## FeKSe2 (C2/c, monoclinic), +3% biaxial strain in the (001) plane
PET-OMat-S (machine-learned potential) results
remark: not the ground state
E_strain: 4.013 meV/atom
half-trace of the in-plane stress tensor (compression negative): 0.741 GPa

## CoMgO2 (R-3m, rhombohedral), at 4 GPa
rigid-ion Morse (force field) results
volume: 9.3 Å³/atom

## ordered Cs0.5Rb0.5PbF3 (P4/mmm, tetragonal)
GGA-PBE results
formation energy: -2.61 eV per atom

## Cr3TiN4 (Pm-3m, cubic)
WC results
remark: not the ground state; doubtful: it includes the strain energy of another functional's geometry
formation energy: -0.84 eV per atom

## W3Ta2CN4 (P-6m2, hexagonal)
TPSS results
mean density of states in a window of roughly ±0.2 eV centred on EF: 0.394 states/eV per atom

## K2TaNbO6 (P4mm), +1.6% biaxial strain in the (001) plane
GGA-PBE results
ε⊥ (normal to the (001) plane): -1.605 %

## Al2GaN3 (C222, orthorhombic), at 5 GPa
LAK results
computed minimum direct band gap: 4.461 eV
lab value: Al2GaN3 (alloy, P63mc): band gap = 4.87 eV (film, optical transmittance and reflectance)

## MgCaNH (I4_1md, tetragonal), +1.5% biaxial strain in the (100) plane
PET-OMAD-S+D3(BJ) (machine-learned potential) results
E_strain: 2.591 meV/atom
half-trace of the in-plane stress tensor (compression negative): 2.126 GPa

## sulphuric acid (P2_12_12_1, orthorhombic)
r2SCAN+D3(BJ) results
remark: doubtful
directionally averaged hole effective mass (harmonic mean): 4.747 m0

## barium monosilicide (Cmcm, orthorhombic)
GGA-PBEsol results
volume: 30.0 Å³/atom
lab value: volume = 30.97 Å³/atom (diffraction)

## ordered ZnSe0.5S0.5 (P3m1, trigonal), +2% uniaxial strain along [11-20]
HSE results
computed minimum direct band gap: 2.640 eV

## Ti3CN2 (P-3m1)
GGA-PBE results
mean density of states in a window of roughly ±0.2 eV centred on EF: 0.395 states/eV per atom
free-carrier plasma energy averaged over all directions: 6.431 eV
ħω_p,ab: 6.399 eV
bare c-axis plasma frequency ωp,c: 6.493 eV
bulk resistivity × MFP, directional mean: 7.750 10⁻¹⁶ Ω m²
in-plane ρ0 × λ (⊥ c): 7.880 10⁻¹⁶ Ω m²

## Co6FeMn (P4/mmm, tetragonal), -1.6% biaxial strain in the (110) plane
GGA-PBEsol results
remark: doubtful
volume: 10.2 Å³/atom

## NiTiGeSi (Pm, monoclinic)
PET-OMat-S (machine-learned potential) results
volume: 14.4 Å³/atom

## ordered Ge0.5Si0.5O2 (Cmmm, orthorhombic)
PET-OMAD-S+D3(BJ) (machine-learned potential) results
volume: 8.5 Å³/atom

## ordered AlAs0.8Sb0.2 (Cm, monoclinic)
GGA-PBEsol results
formation energy: -0.36 eV per atom

## WSO6 (P4/mmm, tetragonal)
PET-OMAD-S (machine-learned potential) results
K0: 180 GPa

## WSnO5 (Pm, monoclinic), +1.5% biaxial strain in the (001) plane
GGA-PBEsol results
volume: 14.0 Å³/atom

## W2MoO9 (Cmmm), +2% biaxial strain in the (001) plane
GGA-PBEsol results
unit-cell edge length a: 7.555 Å
cell length b: 13.05 Å
c: 3.794 Å
density: 5.393 g/cm^3
mean NN distance: 1.914 Å
minimum first-shell distance around O: 1.897 Å

## Sr2ZrTiO6 (Amm2)
GGA-PBEsol results
formation energy: -3.30 eV per atom

## cubic titanium(IV) oxide (Fm-3m, cubic)
r²SCAN results
directionally averaged hole effective mass (harmonic mean): 0.565 m0
lab value: TiO2 (anatase, I41/amd): hole mass = 0.8 m_e (298 K)

## Sb2SSeTe (R3m, rhombohedral)
r2SCAN+rVV10 results
volume: 27.9 Å³/atom

## rock-salt potassium fluoride
GW (G0W0 from PBE) results
computed band-gap energy: 10.29 eV
lab value: band gap = 11.0 eV

## VW4C5 (P-6m2)
GGA-PBE results
remark: doubtful: it includes the strain energy of another functional's geometry
formation energy: -0.19 eV per atom

## Nb2InScO8 (P2, monoclinic), +3% shear strain between [001] and [010]
GGA-PBEsol results
remark: doubtful
directionally averaged hole effective mass (harmonic mean): 2.598 m0

## In5P3As2 (R3m), at 1.5 GPa
GFN1-xTB (tight binding) results
volume: 26.5 Å³/atom

## VTa4CN4 (Cm, monoclinic), -3% uniaxial strain along [001]
r²SCAN results
unit-cell edge length a: 12.49 Å
cell length b: 2.963 Å
c: 5.642 Å
density: 13.46 g/cm^3
mean NN distance: 2.147 Å
minimum first-shell distance around C: 2.138 Å

## PbYSbI2 (P-6m2, hexagonal)
rVV10 results
formation energy: -0.44 eV per atom

## PbCd2F6 (I4/mmm), +3% biaxial strain in the (001) plane, other dimensions held
GGA-PBEsol results
E_strain: 16.05 meV/atom
half-trace of the in-plane stress tensor (compression negative): 5.458 GPa

## GeSi7 (Pm)
r²SCAN results
volume: 20.4 Å³/atom

## Al4NP2As (R3m, rhombohedral)
GGA-PBEsol results
remark: doubtful: it includes the strain energy of another functional's geometry
formation energy: -0.50 eV per atom

## Ga3PAsBi (Imm2)
DFT-LDA results
min. optical phonon freq. at Γ (imag. as negative): 48.31 cm-1